Calculated properties

formula, space group, case, functional, remark, result, experiment
SrO2, Immm, +2% uniaxial strain along [100], HSE06 hybrid DFT, -, calculated band gap 4.29 eV, -
tetragonal Al3 Ge3 Nb2 Ni4, No. 139, at 5 GPa, HISS, -, volume 12.8 Å³/atom, -
monoclinic I1 Mg1 S1 Sb1 Se1, No. 12, -, r2SCAN meta-GGA, -, mean electronic relative permittivity 7.607; long-wavelength refractive index (mean over directions) 2.758, -
triclinic Al3 As4 Cd4 Ga1 O4, No. 1, on the lattice of Mg4Al3GaAs4O4, r2SCAN meta-GGA, doubtful, mean electronic relative permittivity 7.714; long-wavelength refractive index (mean over directions) 2.777, -
tetragonal Ni1 Ta2 W1, No. 123, -, HSE06 hybrid DFT, without LO-TO splitting, highest zone-center phonon 213 cm-1, -
monoclinic Ba4 Br1 I4 P1, No. 12, "+1.6% biaxial strain in the (100) plane, other dimensions held", PET-OMat-S (machine-learned potential), -, "energy relative to the unstrained cell 2.369 meV/atom; mean in-plane stress, positive in tension 0.476 GPa", -
tetragonal Pd3 W1, No. 139, on the lattice of NbPd3, PET-OMat-S (machine-learned potential), without LO-TO splitting, highest zone-center phonon 190 cm-1, -
orthorhombic Al3 Cu1 Ga2 O8, No. 44, -, MACE-MPA-0 (machine-learned potential), -, bulk modulus 189 GPa, -
orthorhombic Na2 S2 Se2 Si1 Zn1, No. 42, +2.4% biaxial strain in the (010) plane, r2SCAN meta-GGA, -, volume 25.1 Å³/atom, -
rhombohedral Al5 As4 Sb1, No. 160, -, r2SCAN meta-GGA, -, formation energy -0.53 eV/atom, -
monoclinic Ba1 Sc1 Te3, No. 12, -, PET-OMat-S (machine-learned potential), doubtful: it relaxed to a cell whose proportions differ from the given one's by over 8%, shear modulus (Hill average) 11.61 GPa; Young's modulus (Hill average) 29.96 GPa; Poisson's ratio (Hill average) 0.291; longitudinal speed of sound in a polycrystal 2.872 km/s; transverse speed of sound in a polycrystal 1.560 km/s; elastic Debye temperature 152.4 K, -
Hg3Zn5S8, P3m1, -, GGA-PBEsol, -, elastic constant C13 48.31 GPa; elastic constant C33 131.3 GPa; elastic constant C44 22.16 GPa; Poisson's ratio (Hill average) 0.339; longitudinal speed of sound in a polycrystal 4.219 km/s; transverse speed of sound in a polycrystal 2.083 km/s, -
ScIrRh6, Fm-3m, -, PET-MAD-S 1.6 (machine-learned potential), -, shear modulus (Hill average) 131.6 GPa; Young's modulus (Hill average) 333.2 GPa; elastic constant C11 361.7 GPa; elastic constant C12 174.8 GPa; elastic constant C44 165.6 GPa; Poisson's ratio (Hill average) 0.266, -
monoclinic As2 Ga2 In1 P1, No. 8, -, HSE06 hybrid DFT, -, calculated smallest direct gap 1.179 eV; hole mass (harmonic mean over directions) 0.155 m_e, -
cubic Ca1 Cu1 La1 Pd1, No. 216, -, HSE06 hybrid DFT, doubtful: it includes the strain energy of another functional's geometry, formation energy -0.49 eV/atom, -
monoclinic Li2 Pb1 Se3 Sn1, No. 8, -, TPSS, -, volume 25.1 Å³/atom, -
orthorhombic In1 La1 Zn4, No. 65, -, r2SCAN+SOC, -, calculated band gap 0.00 eV, -
In2AlGa2P4As, Cm, -, PET-OMat-S+D3(BJ) (machine-learned potential), -, volume 22.7 Å³/atom, -
orthorhombic burnt lime (CaO), No. 63, -, r2SCAN meta-GGA, -, formation energy -3.12 eV/atom, "CaO (Fm-3m): formation enthalpy = -635 kJ/mol (298 K, Kubaschewski thermochemical tables)"
tetragonal Al2 La1 Zn2, No. 139, -, r2SCAN meta-GGA, without LO-TO splitting, highest zone-center phonon 266 cm-1, -
orthorhombic Ge1 Si2 Sn3, No. 44, -1.5% biaxial strain in the (001) plane, r2SCAN meta-GGA, -, lowest optical phonon at the zone centre (negative if imaginary) 62.85 cm⁻¹, -
CuSc2O, R3m, +3% biaxial strain in the (0001) plane, LDA+U, -, volume 14.1 Å³/atom, -
tetragonal Ca1 F4 Zn1, No. 88, -, r2SCAN meta-GGA, -, lattice constant a 5.257 Å; lattice constant c 10.99 Å; density 3.970 g/cm³; mean distance to the nearest neighbour 1.993 Å, "a = 5.323, c = 11.012 Å (scheelite type)"
Ba2Tl2O5, Ima2, +1.2% biaxial strain in the (001) plane, r2SCAN meta-GGA, without LO-TO splitting, highest zone-center phonon 571 cm-1, -